Simulation summary

Within r2SCAN meta-GGA, triclinic CuAgHgSiSeTe$_3$ (P1, triclinic) is found to have a cell volume per atom of 28.3 Å³ per atom.
Within rigid-ion Morse (force field), zinc metasilicate ilmenite (-1.5% axial strain in the [1$\bar{1}$00] direction) is found to have a cell volume per atom of 9.0 Å³ per atom. As measured, unstrained ZnSiO3 (C2/c) has a volume of 11.05 Å³/atom (diffraction).
Within HSE06 hybrid DFT, trigonal Si$_7$Ge$_9$ (P3m1, trigonal) is found to have a cell volume per atom of 21.6 Å³ per atom.
Within r2SCAN meta-GGA, half-Heusler NbIrGe (-1.5% axial strain in the [111] direction) is found to have a cell volume per atom of 17.8 Å³ per atom. As measured, unstrained NbIrGe (Pnma) has a volume of 15.52 Å³/atom (diffraction).